Simulation summary

orthorhombic TaNb2N3 (space group Amm2), +1% uniaxial strain along [100] | DFT-PBEsol | calculated VBM–CBM gap: 0.00 eV
PtPdNi2Si4 (space group Pm), +1.6% biaxial strain in the (010) plane | DFT-PBEsol | V/N: 13.4 Å³/atom
Bi3P4, two-dimensional crystal, on the lattice of Bi3Se4 | DFT (LDA) | electron work function: 5.70 eV
hexagonal Ta2NbN3 (space group P-62m), +2% uniaxial strain along [0001] | DFT-PBEsol | mean ε_trans: -0.422 %
monoclinic GaAl6PAs6 (space group Cm) | GFN1-xTB (tight binding) | bulk modulus K: 66 GPa
cubic Co (space group Fm-3m), +2.4% biaxial strain in the (001) plane, other dimensions held | DFT-PBE | mean density of states in a window of roughly ±0.2 eV centred on E_F: 1.232 states/eV per atom | average Fermi velocity: 3.598 10⁵ m/s | near-E_F spin polarization: -74.28 % | maximum site-projected spin moment: 1.761 Bohr magnetons | ΔE vs. the undeformed cell: 16.97 meV atom⁻¹ | avg. in-plane stress (+ = tension): 9.981 GPa [expt.: Co (cubic close-packed (fcc), nanocrystalline, Fm-3m): ordered moment 1.8 μB (film, 21.6 nm, for Co, 300 K, SQUID magnetometry)]
hexagonal ordered Mo0.5W0.5S2 (space group P-6m2), -1% biaxial strain in the (0001) plane | DFT (LDA) (remark: without LO-TO splitting) | highest-frequency Γ mode without LO–TO splitting: 477 cm⁻¹
monoclinic In4NSb3 (space group Cm) | DFT-PBEsol | mean density of states in a window of roughly ±0.2 eV centred on E_F: 0.205 states/eV per atom
monoclinic WMoS2Se2 (space group Cm), +1.5% biaxial strain in the (100) plane, other dimensions held | GFN1-xTB (tight binding) (remark: doubtful: it relaxed to a cell whose proportions differ from the given one's by over 8%) | electron effective mass: 0.88 m_e
monoclinic SiC (space group Cm), +0.8% uniaxial strain along [010] | MACE-MPA-0 (machine-learned potential) | V/N: 11.0 Å³/atom [expt.: unstrained SiC (R3m): volume 10.33 Å³/atom (diffraction)]
cubic zincblende AlN, on the lattice of GaN | DFT-PBEsol | nearest-neighbor distance averaged over all atoms: 1.947 angstrom | average of the 4 shortest interatomic distances from the Al site: 1.947 angstrom
cubic Ca2MgOsO6 (space group Fm-3m), on the lattice of Sr2MgOsO6 | DFT-PBEsol | net magnetic moment μ: 0.17 Bohr magnetons per atom